DFT results

| Formula | Space group | Method | Remark | Result | measured |
|---|---|---|---|---|---|
| AlB2-type NbB2 | P6/mmm | PET-OMAD-S (machine-learned potential) | without LO-TO splitting | ω_max(Γ) 764 cm-1 | - |
| 3R-CaSi2 | - | PBEsol | - | computed electronic band gap 0.00 eV | band gap = 0 eV (3-layer polytype, metallic, no gap) |